Calculated properties

r2SCAN+rVV10 gives PbSnTe2 [R3m] (+1.2% uniaxial strain along [1-100]) a cell volume per atom of 34.3 Å³ per atom.
HSE predicts that BiAlO<sub>3</sub> [Amm2, #38] has a cell volume per atom of 11.2 Å³ per atom.
vdW-DF3-opt2 gives antimony sulphoiodide [C2/m, #12] a cell volume per atom of 30.1 Å³ per atom. Measurements on SbSI (Pnma) find a volume of 29.49 Å³/atom (diffraction).
SCAN+rVV10 gives scandium sesquitelluride [P2<sub>1</sub>/m, #11] a cell volume per atom of 30.1 Å³ per atom. Experimentally, Sc2Te3 (Fddd) has a volume of 29.41 Å³/atom (298 K, diffraction).